compound, space group, system, method, remark, result, measured
ordered PbS₀.₂Te₀.₈, R3̄m, +1.5% biaxial strain in the (11-20) plane, DFT-r2SCAN, -, "directional harmonic mean hole mass ⟨1/m_h*⟩⁻¹ 0.149 m_e; total energy per atom referenced to zero strain 3.692 meV/atom; average in-plane normal stress (+ tensile, − compressive) 1.177 GPa", -
Zr₂W₂N₃, C2/m, -0.8% uniaxial strain along [100], DFT-PBEsol, -, volume per atom 12.1 Å3/atom, -
C₃₈H₂₂, P2₁/c, -, GW (G0W0 from r2SCAN), -, computed direct band gap 2.663 eV, -
Sc5AgSe8, I-4, -, BEEF-vdW, -, average electron effective mass 1.00 m_e, -
bismuth sodium titanate, C2/c, -, HISS, -, bulk elastic modulus 43 GPa, -
Ir₂Ga₅, C2/c, -2% uniaxial strain along [010], DFT-PBEsol, -, volume per atom 15.8 Å3/atom, -
Pb₂ScBiO₆, Fm3̄m, -, DFT-PBEsol, without LO-TO splitting, maximum zone-center phonon frequency (no LO-TO splitting) 753 cm^-1, -
epsilon-Cu3Sn, Pmmn, -1.2% uniaxial strain along [010], DFT-r2SCAN, -, a-axis lattice constant 4.298 Å; lattice parameter b 5.408 Å; unit-cell edge length c 4.826 Å; ρ_calc 9.158 g/cc; mean distance to the closest neighbouring atom 2.610 Å; min. Cu–1NN distance 2.578 Å, "Cu3Sn (Pmmn): a = 4.32, b = 5.49, c = 4.74 Å (diffraction, on the paper's own axes); unstrained Cu3Sn (orthorhombic Cu3Ti type, Pmmn): density 8.9 g/cm³"
ZrTiW₂C₃, Cm, -, mBEEF, -, formation energy -0.50 eV atom⁻¹, -
ordered Hf₂Te₀.₅S₀.₅, Pmma, -, DFT-PBEsol, -, volume per atom 20.9 Å3/atom, -
cadmium silicon arsenide, Ama2, -, DFT-r2SCAN, -, volume per atom 24.5 Å3/atom, -
Ca₈Zn₆CdSn, Cmmm, -, DFT-r2SCAN, -, formation energy -0.32 eV atom⁻¹, -
gamma′-TaCo₃, -, +1.5% uniaxial strain along [111], LAK, -, D(E) averaged from about 0.2 eV below to about 0.2 eV above E_F 0.602 states/eV per atom; Fermi velocity averaged over the Fermi surface 3.049 10⁵ m/s, -
C₈H₁₂O₄, P1̄, at 4 GPa, rVV10, doubtful, directional harmonic mean hole mass ⟨1/m_h*⟩⁻¹ 2.147 m_e, -
CuAu-ordered copper indium sulfide, -, +1% uniaxial strain along [110], DFT-HSE06, -, photon energy at which the absorption coefficient reaches 10 μm⁻¹ 2.875 eV; optical reflectance for 589 nm light 20.07 %; optical constant n at 589 nm 2.610; extinction coefficient at 589 nm 0.169; optical constant n at 193 nm 2.424; extinction coefficient at 193 nm 1.420, "unstrained CuInS2 (chalcopyrite, I-42d): refractive index 2.6"
NaLi₂AcP₂, P3̄m1, +1.6% uniaxial strain along [0001], SCAN, -, volume per atom 20.3 Å3/atom, -